DFT results

crystal & space group & case & experiment & method & remark & result \\
\hline
C5GeSi4(10-3) surface & P21 & - & - & r²SCAN & - & γ_surf 2.49 J/m^2 \\
CGa2NiW3(100) surface & Fd-3m & non-spin-polarized & - & r²SCAN & - & γ_surf 2.42 J/m^2 \\
GaI4Sn & C2/m & - & - & r²SCAN & - & V/N 43.5 Å³/atom \\
InNTi2 MAX phase & - & - & density 6.54 g/cm³ (theoretical density from lattice parameters) & r²SCAN & - & density 6.52 g/cm^3; signed distance to the hull of all other phases (positive above) -52 meV atom⁻¹; cohesive energy (E_coh) 5.35 eV atom⁻¹; total DOS at the Fermi energy 0.54 per eV per atom \\
Bi23GdS6Se30 & Cm & - & - & r²SCAN+rVV10 & the magnetic order is undecided & largest local moment 6.98 μ_B; net magnetization 0.05 T; magnetic energy difference ΔE = E_other − EFM (lowest-energy other order) 0.0 meV per magnetic atom \\
AuHg2(11-26) surface & P63/mmc & - & - & r²SCAN+rVV10 & perhaps lowered by a distortion & γ_surf 0.50 J/m^2 \\
CrO2 & Pa-3 & - & - & r²SCAN & - & shear modulus G 136 GPa; Young's modulus of elasticity 349 GPa \\
BaNi2P4 & P6222 & (0001) surface, no spin & - & r²SCAN & - & γ_surf 0.57 J/m^2 \\
KAg3Hg2Ge2S8 & P-4 & - & - & r²SCAN & - & V/N 24.2 Å³/atom \\
Al35EuN35O & P3m1 & - & - & r²SCAN & - & V/N 10.6 Å³/atom \\
Al9Co3Y2(100) surface & Cmcm & non-spin-polarized & - & r²SCAN & - & electron work function 4.03 eV \\
O6V2Zn & C2/m & - & band gap 2.09 eV (powder, diffuse reflectance) & DD-RSH-CAM with spin-orbit coupling & - & calculated electronic band gap 5.65 eV \\
Ca9Sb2(BO3)3As & P63/mcm & - & - & r²SCAN & - & V/N 17.8 Å³/atom \\
Nb3CN4 & P42/n & - & - & r²SCAN & the magnetic order is undecided & magnetic moment per atom 0.11 μ_B/atom \\
B4TiW2 & Immm & element: B & - & r²SCAN, initial state alone & - & site-averaged B 1s BE (initial-state approximation) 188.44 eV; initial-state ΔEB of B 1s (max − min over sites) 0.38 eV \\
CaCuF8LiZr & I-4 & - & - & HSE & - & calculated electronic band gap 3.91 eV \\
TiSi & Pnma & - & TiSi (orthorhombic, Pnma): density 4.32 g/cm³ (theoretical density) & r²SCAN & - & density 4.28 g/cm^3; signed distance to the hull of all other phases (positive above) 6 meV atom⁻¹; cohesive energy (E_coh) 5.47 eV atom⁻¹; total DOS at the Fermi energy 0.31 per eV per atom \\
Ca3MoO20Re4 & Cc & - & - & r²SCAN & - & V/N 14.6 Å³/atom \\
O3Ti2 & Cmcm & - & - & r²SCAN+U & - & magnetic moment per atom 0.00 μ_B/atom \\
CsCu7Sn8 & P-3m1 & - & - & r²SCAN+rVV10 & - & density 7.38 g/cm^3; signed distance to the hull of all other phases (positive above) 72 meV atom⁻¹; cohesive energy (E_coh) 3.61 eV atom⁻¹; total DOS at the Fermi energy 0.34 per eV per atom \\
GaGd2O7Ta & Imma & - & - & r²SCAN & - & magnetic moment per atom 0.00 μ_B/atom \\
SnWO4 & P213 & (100) surface & - & r²SCAN+U+rVV10 & - & γ_surf 0.45 J/m^2 \\
CuKSe4Y2(011) surface & Cmcm & - & - & r²SCAN+rVV10 & - & γ_surf 0.68 J/m^2 \\
KNa11BiNb3O16 & P1 & - & - & r²SCAN & - & shear modulus G 42 GPa; Young's modulus of elasticity 104 GPa \\